{"formula": "tetragonal NbKO3", "sg": "No. 99", "xc": "sX-LDA", "theoretical smallest direct gap [eV]": 3.761}
{"formula": "trigonal Al2ScN3", "sg": "No. 156", "xc": "HSE", "theoretical band gap [eV]": 4.14}
{"formula": "monoclinic ordered Cd0.4Zn0.6S0.2Se0.8", "sg": "No. 8", "xc": "GGA-PBEsol", "bulk modulus [GPa]": 61}
{"formula": "tetragonal Mo2Hf2C3", "sg": "No. 139", "xc": "r2SCAN+SOC", "volume [Å³/atom]": 12.6}
{"formula": "orthorhombic ordered Mg0.75Zn0.25O", "sg": "No. 47", "case": "-1% uniaxial strain along [010]", "xc": "rigid-ion Morse (force field)", "energy relative to the unstrained cell [meV/atom]": 0.743, "uniaxial stress, positive in tension [GPa]": -2.582}
{"formula": "monoclinic In2Sc3YN6", "sg": "No. 10", "xc": "r²SCAN", "hole mass (harmonic mean over directions) [m_e]": 0.388}
{"formula": "orthorhombic CdPb2S3", "sg": "No. 71", "xc": "GLLB-SC", "theoretical smallest direct gap [eV]": 1.935}
{"formula": "orthorhombic NiYB2", "sg": "No. 38", "xc": "GGA-PBEsol", "volume [Å³/atom]": 13.3}
{"formula": "monoclinic ZnSF", "sg": "No. 5", "xc": "GGA-PBEsol", "volume [Å³/atom]": 20.0}
{"formula": "rhombohedral FeMgF6", "sg": "No. 148", "case": "+1.6% biaxial strain in the (0001) plane", "xc": "r²SCAN", "remark": "doubtful: two programs disagree under PBEsol", "density of states within about 0.2 eV of the Fermi level [states/eV per atom]": 0.590, "spin polarisation near the Fermi level [%]": 100}
{"formula": "tetragonal Al5TiY4", "sg": "No. 123", "xc": "GGA-PBEsol", "density of states within about 0.2 eV of the Fermi level [states/eV per atom]": 0.477, "spin polarisation near the Fermi level [%]": -16.97, "shear modulus (Hill average) [GPa]": 35.58, "Young's modulus (Hill average) [GPa]": 91.82, "elastic constant C11 [GPa]": 89.56, "elastic constant C12 [GPa]": 65.50}
{"formula": "monoclinic ordered MgLaAgSi1.5Ge0.5", "sg": "No. 5", "xc": "GGA-PBEsol", "formation energy [eV/atom]": -0.53}
{"formula": "monoclinic ordered PbS0.2Se0.8", "sg": "No. 12", "xc": "HSE12s", "remark": "doubtful", "hole mass (harmonic mean over directions) [m_e]": 0.126}
{"formula": "rhombohedral Sr2RbO6At", "sg": "No. 148", "xc": "r2SCAN+D3(BJ)-ATM", "lowest optical phonon at the zone centre (negative if imaginary) [cm⁻¹]": 86.92, "mean electronic relative permittivity": 3.271, "long-wavelength refractive index (mean over directions)": 1.809, "birefringence (extraordinary less ordinary index)": 0.039}
{"formula": "orthorhombic TiHf2CN2", "sg": "No. 44", "xc": "GGA-PBEsol", "volume [Å³/atom]": 11.0}
{"formula": "trigonal Zn2Cu2MgSr", "sg": "No. 164", "xc": "r2SCAN-L", "formation energy [eV/atom]": -0.19}
{"formula": "rhombohedral RhIr", "sg": "No. 166", "xc": "r²SCAN", "density of states within about 0.2 eV of the Fermi level [states/eV per atom]": 1.103, "mean Fermi velocity [10⁵ m/s]": 6.306, "Drude plasma energy (mean over directions) [eV]": 9.873, "Drude plasma energy (in the basal plane) [eV]": 9.972, "Drude plasma energy (along c) [eV]": 9.672, "resistivity times mean free path, ρλ (mean over directions) [10⁻¹⁶ Ω m²]": 3.662}
{"formula": "cubic Laves phase Co2La", "xc": "HSE", "theoretical band gap [eV]": 0.00}
{"formula": "tetragonal Si7C", "sg": "No. 121", "case": "at 2.5 GPa", "xc": "HSE", "theoretical smallest direct gap [eV]": 0.965}
{"formula": "orthorhombic SnCSi6", "sg": "No. 25", "xc": "r2SCAN+rVV10", "volume [Å³/atom]": 18.4}
{"formula": "Hg2Zn3Se4Te", "sg": "R3m", "case": "at 6 GPa", "xc": "r²SCAN", "volume [Å³/atom]": 24.3}
{"formula": "LaNiCu2", "sg": "R-3m", "xc": "GGA-PBEsol", "elastic Debye temperature [K]": 215.0}
{"formula": "cubic TaFeSrBaO6", "sg": "No. 216", "xc": "GGA-PBEsol", "remark": "not the ground state; doubtful: the gap is so narrow that the bands may be inverted", "mean electron effective mass [m_e]": 0.65}
{"formula": "2H-MoTe2", "sg": "P63/mmc", "xc": "rVV10", "volume [Å³/atom]": 26.6, "expt.": "volume = 24.96 Å³/atom (diffraction)"}